Calculated properties

Crystal, Symmetry, System, Theory, Remark, Result, experiment
alpha-uranyl dihydroxide, -, -, r2SCAN+rVV10, -, average on-site IFC (U) 730 N/m; average on-site IFC (O) 311 N/m; average on-site IFC (H) 253 N/m, -
K2FeF5, C2/m, -, r2SCAN+U, -, volume per atom 14.9 A^3/atom, "volume 15.10 Å³/atom (296 K, diffraction)"
Mn2GeO4, Pbam, -, r2SCAN+U, -, rms vibrational amplitude of Mn in the a direction at 298 K 0.069 Å; square root of the b-axis mean-square displacement of Mn at 298 K 0.081 Å; rms thermal displacement of Mn atoms parallel to c at 298 K 0.071 Å; rms vibrational amplitude of Ge in the a direction at 298 K 0.061 Å; square root of the b-axis mean-square displacement of Ge at 298 K 0.058 Å; rms thermal displacement of Ge atoms parallel to c at 298 K 0.056 Å, -
AgZnAsS3, Cc, holes, HSE06 + spin-orbit coupling, -, Seebeck coefficient at 300 K and a carrier concentration of 1e+18 cm⁻³ 600 μV/K; Seebeck coefficient at 300 K and a carrier concentration of 1e+19 cm⁻³ 402 μV/K; Seebeck coefficient at 300 K and a carrier concentration of 1e+20 cm⁻³ 212 μV/K; Seebeck coefficient at 300 K and a carrier concentration of 1e+21 cm⁻³ 72 μV/K, -
Mg3Ga2Se6, #146, -, r2SCAN and r2SCAN+rVV10, -, ε∞ 5.23; lattice contribution to the static dielectric constant 2.89; real part of the refractive index 2.29; n_max − n_min 0.016; electronic zero-frequency reflectivity R(0) 0.153; electronic part of the polarisability (αel) 40.0 Å³ per formula unit, -
NiGaCr4S8, F-43m, -, r²SCAN, without LO-TO splitting, highest-frequency Γ mode without LO–TO splitting 400 1/cm, -
RhSbS, #29, -, r²SCAN, without LO-TO splitting, highest-frequency Γ mode without LO–TO splitting 353 1/cm, -
La2TiS5, #62, T/K = 300, r²SCAN, -, 50% quantile of the κL-weighted phonon frequency distribution 47 1/cm; 90% quantile of the κL-weighted phonon frequency distribution 128 1/cm, -
FeCoP, #62, -, r²SCAN, -, highest phonon frequency ω_max 480 1/cm; ⟨ωph⟩ 274 1/cm; Debye temperature from the first moment of the phonon density of states 526 K; width of the widest forbidden frequency range between phonon bands 43 1/cm; zero-point energy 51.0 meV per atom; cV(298 K) 0.439 kJ/(kg K), -
potassium yttrium borohydride, #63, -, r²SCAN, -, volume per atom 11.4 A^3/atom, -
Cs2NaTbCl6, #225, -, r2SCAN+rVV10, -, centroid of the Cs-projected phonon DOS 46 1/cm; centroid of the Na-projected phonon DOS 181 1/cm; centroid of the Tb-projected phonon DOS 116 1/cm; centroid of the Cl-projected phonon DOS 138 1/cm, -
tysonite lanthanum(III) fluoride, #165, -, r²SCAN, -, NN La–F separation 2.42 Å, -